DFT results

1. intermetallic Ti$_2$CoCu in Fm$\bar{3}$m: PET-OMat-S (machine-learned potential) mean atomic volume 13.7 Å3/atom
2. ScIn$_2$N$_3$ (scandium indium nitride) in Immm, (010)-oriented surface, 4.6 Å thick film: SCAN+rVV10 VBM depth below vacuum 4.35 eV
3. Mg$_2$CaP$_2$O$_8$ in P$\bar{3}$, (10$\bar{1}$1)-oriented surface, 11.5 Å thick film: PBEsol electron affinity 2.25 eV
4. intermetallic YV$_2$Al$_4$ in I4/mmm, (101)-oriented surface, 12.3 Å thick film: PBEsol+DMFT calculated band gap E$_g$ 0.00 eV
5. intermetallic LaIrNi$_2$ in R3m, (11$\bar{2}$0)-oriented surface, 4.2 Å thick film: r²SCAN density of electronic states g(E) within roughly 0.2 eV on either side of the Fermi level 1.176 states/eV per atom
6. CoPtF$_6$ (cobalt platinum fluoride) in P$\bar{3}$1c, neutral Co interstitial, 48-atom supercell, elemental reference states: PBEsol E$_f$ 1.26 eV
7. TaNiGa, (110) film, about 12 Å thick, with In for the outermost Ga: r²SCAN density of electronic states g(E) within roughly 0.2 eV on either side of the Fermi level 0.582 states/eV per atom
8. TiMnSb (titanium manganese antimonide) in P6$_3$/mmc, (11$\bar{2}$0)-oriented surface, 4.5 Å thick film: LDA (remark: doubtful) E$_{vac}$ − E$_F$ 4.45 eV
9. Cd4ZnS3Se2 in Cm: PET-OMAD-S (machine-learned potential) formation energy -0.63 eV atom⁻¹
10. ZnTe (zinc telluride) in P6$_4$22, substitutional S on the Te site, substituted fraction x = 1/12: HSE06 calculated width of the largest electronic gap close to E$_F$ 1.372 eV, calculated electronic gap between occupied and empty levels 1.372 eV [measured: undoped ZnTe (cubic, F-43m): band gap 2.26 eV (300 K)]
11. Sn$_2$S$_3$ (tin sesquisulfide) in P2$_1$/m, two-dimensional crystal, thickness 1 layer: rVV10 VBM depth below vacuum 5.78 eV [measured: Sn2S3 (Pnma): ionisation energy 4.66 eV (single crystal, XPS valence band edge and secondary electron cutoff)]
12. Sr2InReO6 in P21/c, (010) surface, 11.5 Å film: PBEsol E$_{vac}$ − E$_F$ 3.89 eV
13. intermetallic AuCu$_5$Sn$_6$ in R$\bar{3}$: PBEsol calculated band gap E$_g$ 0.00 eV
14. U$_2$SbAsSe$_2$ in P2$_1$/m, (010)-oriented surface, 4.0 Å thick film: PBEsol magnetic moment 0.83 μ_B/atom
15. Zr$_2$Si (dizirconium silicide) in I4/mmm: PBEsol calculated band gap E$_g$ 0.00 eV [measured: Zr2Si (tetragonal, I4/mcm): band gap 0 eV (metallic, no gap)]
16. intermetallic Ti$_5$In$_3$ in Cmmm: PBEsol density of electronic states g(E) within roughly 0.4 eV on either side of the Fermi level 1.219 states/eV per atom
17. intermetallic Ba$_2$AuCu, (11$\bar{2}$0) surface slab, with a thickness of about 9 Å: vdW-DF-cx E$_{vac}$ − E$_F$ 1.76 eV
18. intermetallic W$_3$Mo$_3$Ni$_2$ in P4mm, neutral W antisite on the Ni site (next to 4 Mo and 8 W), 32-atom supercell, elemental reference states: MACE-MPA-0 (machine-learned potential) E$_f$ 1.83 eV
19. Sr$_2$Pt$_4$Ga$_3$Si (strontium platinum gallium silicide) in C222, substitutional Zn on the Ga site (4-fold site), substituted fraction x = 1/9: r²SCAN (remark: doubtful: a reported test of magnetic order or of stability may not show what is said of it) a 5.928 angstrom, lattice parameter b 6.608 angstrom
20. NaAsS$_2$ in C2/c: HSE03 calculated band gap E$_g$ 1.91 eV [measured: NaAsS2 (P21/c): band gap 2.23 eV]
21. FeLi$_6$Cl$_8$ Suzuki phase, substitutional Br on the Cl site (6-fold site), dopant: Br, 12.5%: r²SCAN spin polarization near E$_F$ -100 %, net spin magnetic moment per cell 4 Bohr magnetons, maximum atom-resolved spin moment 3.606 Bohr magnetons
22. intermetallic Ru$_3$Rh in Imm2: r²SCAN+SOC density of electronic states g(E) within roughly 0.2 eV on either side of the Fermi level 0.866 states/eV per atom, Fermi-surface average of v$_F$ 5.268 10⁵ m/s
23. LiTiP$_2$O$_7$ (lithium titanium pyrophosphate) in P2$_1$, neutral Ti vacancy, 44-atom supercell: r²SCAN max. displacement of host atoms 2.611 angstrom
24. intermetallic RuRh$_2$NiAl$_4$ in Amm2: r²SCAN density of electronic states g(E) within roughly 0.4 eV on either side of the Fermi level 0.283 states/eV per atom